Simulation summary

Q: What does r2SCAN meta-GGA give for In2AsSb [P3m1]?
A: The volume is 31.8 Å³ per atom.

Task: estimate the GGA-PBEsol result for Na6ZnGe2 [C2/m].
Answer: volume 24.7 Å³ per atom

Task: estimate the GGA-PBEsol result for BaCaZr2O6 [P4/mmm] (remark: doubtful).
Answer: hole mass (harmonic mean over directions) 1.232 m_e

Q: What does r2SCAN meta-GGA give for KBiHf2O6 [Amm2] (remark: doubtful)?
A: The mean electron mass is 1.14 electron masses.

Task: estimate the GFN1-xTB (tight binding) result for GaAlP2 [P-4m2] (biaxially strained by +1.2% in the (110) plane).
Answer: energy relative to the unstrained cell 1.951 meV/atom and mean in-plane stress, positive in tension 1.192 GPa

Q: What does GGA-PBE give for Ti7NiSi8 [Cm] (biaxially strained by -3% in the (001) plane)?
A: The volume is 14.4 Å³ per atom.

Q: What does GGA-PBE give for TaWCSi [C2/m] (remark: doubtful: it includes the strain energy of another functional's geometry)?
A: The energy of formation is -0.18 eV per atom.

Task: estimate the Stillinger-Weber (force field) result for CdZn3S3Se [P3m1] (biaxially strained by +3% in the (0001) plane).
Answer: volume 22.6 Å³ per atom

Q: What does DFT-LDA give for rock-salt sodium fluoride [Fm-3m]?
A: The calculated smallest direct gap is 6.134 eV.
Experimentally, it has an optical gap of 10.6 eV (lowest absorption peak).

Task: estimate the r2SCAN meta-GGA result for CdPd [Pm-3m].
Answer: density of states within about 0.2 eV of the Fermi level 0.381 states/eV per atom and mean Fermi velocity 8.394 10⁵ m/s

Task: estimate the GGA-PBE result for MnFePtNi5 [Amm2].
Answer: density of states within about 0.4 eV of the Fermi level 0.722 states/eV per atom, spin polarisation near the Fermi level -24.99 % and largest spin moment on one atom 3.630 μB

Q: What does GGA-PBEsol give for BaPbTi2O6 [P4/mmm]?
A: The lowest optical phonon at the zone centre (negative if imaginary) is -147.5 cm⁻¹, the mean electronic relative permittivity is 7.540 and the long-wavelength refractive index (mean over directions) is 2.746.

Q: What does PET-OMat-S+D3(BJ) (machine-learned potential) give for CdHgSTe [P3m1] (+1.6% biaxial strain in the (0001) plane)?
A: The lowest optical phonon at the zone centre (negative if imaginary) is 17.54 cm⁻¹.

Task: estimate the GGA-PBEsol result for AgLiZnS2 [I-4m2] (remark: doubtful).
Answer: mean electronic relative permittivity 8.425 and long-wavelength refractive index (mean over directions) 2.902

Q: What does PBE+D3(BJ) give for Pt3SSe4Te [Cm]?
A: The mean distance from the Pt site to its 6 nearest neighbours is 2.560 Å.

Q: What does GGA-PBEsol give for Ga2AlPAs2 [C2] (ε_biax = +2.25% in the (001) plane, all other strains zero)?
A: The mean electron mass is 0.06 electron masses.

Q: What does SevenNet-0 (machine-learned potential) give for TiReGe [P-62m] (+2% uniaxial strain along [11-20], other dimensions held)?
A: The energy relative to the unstrained cell is 4.613 meV/atom and the uniaxial stress, positive in tension is 4.647 GPa.

Task: estimate the r2SCAN meta-GGA result for Zr2CN [P3m1].
Answer: energy of formation -1.57 eV per atom

Task: estimate the rev-vdW-DF2 result for Ge2Ti2Te5 [P-3m1].
Answer: density of states within about 0.2 eV of the Fermi level 0.721 states/eV per atom

Task: estimate the r2SCAN meta-GGA result for cubic cesium lead bromide (-1.5% uniaxial deformation along [110]) (remark: doubtful: the result may have an error that comes from the set-up or the analysis).
Answer: mean electron mass 0.22 electron masses

Task: estimate the GGA-PBE result for WMo2 [Fmmm] (+2% biaxial strain in the (100) plane, other dimensions held).
Answer: density of states within about 0.2 eV of the Fermi level 0.570 states/eV per atom, mean Fermi velocity 7.179 10⁵ m/s, energy relative to the unstrained cell 24.04 meV/atom and mean in-plane stress, positive in tension 11.92 GPa

Task: estimate the GGA-PBE result for AgZn3 [P-6m2] (+1.2% biaxial strain in the (0001) plane) (remark: doubtful).
Answer: strain normal to the (0001) plane -1.012 %

Task: estimate the PBE+D3(BJ) result for W3MoS4Se4 [P3m1].
Answer: lattice constant a 3.213 Å, lattice constant c 24.92 Å, density 8.133 g/cm³, mean distance to the nearest neighbour 2.460 Å, shortest distance from W to its first shell of neighbours 2.412 Å and longest distance from W to its first shell of neighbours 2.531 Å

Task: estimate the rVV10 result for lead iron tantalate [Pmm2] (remark: not the ground state).
Answer: net moment 0.40 μB per atom